Calculated properties

In the lab, CsSmCdSe3 (Cmcm) shows a = 4.3, b = 15.779, c = 11.201 Å (153 K, diffraction, on the paper's own axes). With r2SCAN+D3, we obtain for CsSmCdSe3 (Cmcm, No. 63) a unit-cell parameter a of 4.308 Å, a unit-cell parameter b of 15.849 Å and a lattice parameter c of 11.235 Å.